Simulation summary

[PET-MAD-S 1.6 (machine-learned potential)] Pd7SnPb7 (Pm): Voigt–Reuss–Hill shear modulus = 22.53 GPa, aggregate Young's modulus Y (VRH) = 61.61 GPa, highest Γ-point phonon frequency of the simulation cell = 167.9 1/cm, mixing energy relative to Pd7Sn8 and Pd7Pb8 in the P2/m structure = 6.239 meV per atom, polycrystalline Poisson's ratio ν (Hill average) = 0.367, polycrystalline longitudinal sound velocity = 3.037 km s⁻¹
[SevenNet-l3i5 (machine-learned potential)] CoAlCl6 (C2), freestanding sheet, 1L (remark: doubtful: it includes the strain energy of another functional's geometry): ΔHf = -1.00 eV atom⁻¹
[DFT-r2SCAN] Ge7C5 (Cm), Ge-site Mn (Mn_Ge) (site 5 of 7), on 1 of 21 sublattice sites (remark: doubtful): energy of substitution = 0.14 eV
[r²SCAN-L] NaFeH3 (P63/mmc): calculated bandgap energy = 0.00 eV
[DFT (LDA)] Au6Ag (P4/mmm), Zn substituting for Ag, 1 in 4 (remark: doubtful: it includes the strain energy of another functional's geometry): energy of substitution = -0.43 eV
[DFT-PBEsol] TiMo2GaC2 (P63/mmc), Cd substituting for Ga, 1 in 8: average DOS within approximately ±0.4 eV of the Fermi level = 0.421 states/eV per atom
[r²SCAN+rVV10] CoInSn (P4/mbm): average DOS within approximately ±0.4 eV of the Fermi level = 0.626 states/eV per atom
[DFT-PBEsol] Sr4Ca4Si3Ge (I4mm): aggregate shear-wave velocity VS = 2.580 km s⁻¹, Debye temperature derived from elastic moduli = 273.6 K
[DFT-PBEsol] Y2ZrN3 (P-3m1), (10-10) surface, 11.6 Å film: average DOS within approximately ±0.2 eV of the Fermi level = 0.291 states/eV per atom
[DFT-HSE06] (11-20)-oriented Au3Ag3In2 surface (P3m1), thickness t = 4.4 Å (remark: doubtful: it includes the strain energy of another functional's geometry): surface formation energy = 0.69 J/m2
[HSEsol] (11-20)-oriented In4GaAsSb4 surface (R3m), thickness t = 9.0 Å: calculated bandgap energy = 1.24 eV
[DFT-HSE06] Zn2Mo3O8 (P63mc), Mo-site Sn (Sn_Mo), on 1 of 6 sublattice sites (remark: doubtful: the cells may differ in a second way, such as a distortion that only some of them made, so their differences needn't come from the stated change): energy of substitution = 2.23 eV
[DFT-PBEsol] LaTiPt2Zn (I-4m2), (100) surface, 4.0 Å film: surface formation energy = 1.50 J/m2
[BEEF-vdW] AlP3, film with its surfaces parallel to the (10-11) planes, approx. thickness 10 Å, Ge instead of the outermost Al: average DOS within approximately ±0.2 eV of the Fermi level = 0.277 states/eV per atom
[DFT-PBEsol] Sr2Au3Zn4Al (C222): average DOS within approximately ±0.4 eV of the Fermi level = 0.439 states/eV per atom
[r²SCAN+D4] InB3N4 (P3m1), neutral missing B atom (V_B) (site 2 of 3), 32 atoms per supercell, pure elements as reference: E_form = 6.59 eV
[MS-PBEl] BaMo6Te8 (R-3), neutral Mo-on-Te antisite (3-fold site), 30-atom cell (remark: doubtful: the average over energy may be far from the value at the Fermi level itself, and can even change the other way): average DOS within approximately ±0.4 eV of the Fermi level = 0.293 states/eV per atom
[HSE06+D3] WMoSSe3 (P21/m): calculated direct band gap = 1.843 eV
[DFT-PBEsol] RhNiZn2 (P4/mmm), neutral Zn antisite on the Rh site (Zn_Rh), 32-site supercell: average DOS within approximately ±0.4 eV of the Fermi level = 0.340 states/eV per atom
[DFT-HSE06] (001)-oriented KAuCl4 surface (P21/c), thickness t = 6.0 Å: calculated bandgap energy = 3.13 eV
[MACE-MPA-0 (machine-learned potential)] Ti3Mo2 (R-3m): incompressibility = 148 GPa
[DFT-r2SCAN] CuCrS2 (R3m): maximum local spin moment = 2.998 μB [experiment: ordered moment = 2.37 μB (for Cr, by neutron diffraction)]
[DFT-PBEsol] Hg2Zn6SeS7 (Pm), dopants on mutually distant sites: pair association energy (negative favors association) = -0.013 eV
[DFT-HSE06] (001)-oriented SrLa5In6 surface (Immm), thickness t = 8.3 Å (remark: doubtful: it includes the strain energy of another functional's geometry): surface formation energy = 0.87 J/m2